First-principles data

Q: What does SevenNet-0 (machine-learned potential) give for Pt$_6$TiZn in P4/mmm?
A: The V/N is 15.4 Å³/atom.

Task: estimate the r2SCAN+D3(BJ) result for Zr$_3$S$_4$Se$_2$ in P31m.
Answer: V/N 23.7 Å³/atom

Q: What does HSE06 hybrid DFT give for chalcopyrite AlGaP$_2$?
A: The V/N is 20.5 Å³/atom.

Q: What does DFT (PBEsol) give for Hg2SiS4 in I-4?
A: The V/N is 22.5 Å³/atom.

Q: What does DFT (PBEsol) give for CaAg in Cmcm?
A: The V/N is 25.9 Å³/atom.
In the lab, it shows a volume of 27.05 Å³/atom (diffraction).

Q: What does DFT (PBEsol) give for HfGe in P6$_3$/mmc (started as NiAs type)?
A: The V/N is 20.2 Å³/atom.

Q: What does PET-MAD-S 1.6 (machine-learned potential) give for CdMgSe$_2$ in P1?
A: The V/N is 26.9 Å³/atom.

Q: What does HSE06 hybrid DFT give for SnPd in P6$_3$/mmc?
A: The V/N is 20.0 Å³/atom.
Measurements on SnPd (Pnma) find a volume of 18.74 Å³/atom (diffraction).

Task: estimate the DFT (PBEsol) result for AgLaSrSe$_3$ in Cmcm.
Answer: V/N 26.5 Å³/atom

Task: estimate the rSCAN result for In$_2$AuAg in P$\bar{3}$m1.
Answer: V/N 22.7 Å³/atom

Task: estimate the SG4 result for LiNa$_3$Cs$_2$P$_2$ in Pm.
Answer: V/N 29.6 Å³/atom

Task: estimate the DFT (PBEsol) result for β-Sn in I41/amd (-0.5% uniaxial strain along [001]).
Answer: V/N 26.8 Å³/atom
In the lab, unstrained Sn (I41/amd) shows a volume of 27.05 Å³/atom (diffraction).

Q: What does PBEsol+D3(BJ) give for spinel cadmium indate?
A: The V/N is 13.7 Å³/atom.
Experimentally, it has a volume of 13.75 Å³/atom (diffraction).

Task: estimate the DFT-LDA result for MgLaRhGe2 in I-4m2.
Answer: V/N 18.8 Å³/atom

Q: What does MACE-MPA-0 (machine-learned potential) give for Ag2ZnSiS2TeSe in Cm?
A: The V/N is 24.4 Å³/atom.

Task: estimate the r2SCAN meta-GGA result for LiAu$_3$Lu$_4$ in P4/mmm.
Answer: V/N 22.0 Å³/atom